{"compound": "cubic BaO₃Zr", "system": "neutral V_Ba center, supercell of 40 atoms", "experiment": "undoped BaO3Zr (perovskite, Pm-3m): band gap 5.0 eV (powder, optical spectroscopy)", "method": "HSE06 hybrid DFT", "remark": "doubtful: the moment doesn't fit the electron count, so bands are partly filled on this k-mesh", "theoretical largest energy gap near the Fermi level [eV]": 4.747, "theoretical highest occupied to lowest unoccupied eigenvalue gap [eV]": 0.000, "net magnetic moment of the simulation cell (spin only) [Bohr magnetons]": 1, "largest local spin magnetic moment μ_spin [Bohr magnetons]": 0.059}
{"compound": "O₅ScSiY", "space_group": "C2", "method": "HSE06+D3(BJ)-ATM", "theoretical largest energy gap near the Fermi level [eV]": 6.446, "theoretical highest occupied to lowest unoccupied eigenvalue gap [eV]": 6.446}
{"compound": "Ge₂HfN₈Si₃", "space_group": "C2", "system": "neutral V_Si center (site 1 of 2), supercell of 28 atoms", "method": "PBE0@PBE", "remark": "doubtful", "theoretical largest energy gap near the Fermi level [eV]": 2.563}
{"compound": "C₂CaCdO₆", "space_group": "R3̄", "system": "B_C center, 1/8 substitution", "method": "vdW-DF-cx", "theoretical largest energy gap near the Fermi level [eV]": 3.507, "theoretical highest occupied to lowest unoccupied eigenvalue gap [eV]": 0.000}
{"compound": "Al₂MgO₆Si", "space_group": "P3̄m1", "method": "PBE+D3(BJ)", "theoretical largest energy gap near the Fermi level [eV]": 1.413, "theoretical highest occupied to lowest unoccupied eigenvalue gap [eV]": 1.413}
{"compound": "Ga₅InN₆", "space_group": "Pm", "method": "HSE06@PBE", "theoretical largest energy gap near the Fermi level [eV]": 2.031, "theoretical highest occupied to lowest unoccupied eigenvalue gap [eV]": 2.031}
{"compound": "Na₂PS₃", "space_group": "C2/m", "system": "neutral Pᵢ center, supercell of 36 atoms", "method": "PBE0", "remark": "doubtful", "theoretical largest energy gap near the Fermi level [eV]": 2.138}
{"compound": "ordered AgAl₀.₅Ga₀.₅S₂", "space_group": "I4̄", "system": "neutral Al_Ga center, supercell of 32 atoms", "method": "B3LYP", "theoretical largest energy gap near the Fermi level [eV]": 3.158, "theoretical highest occupied to lowest unoccupied eigenvalue gap [eV]": 3.158}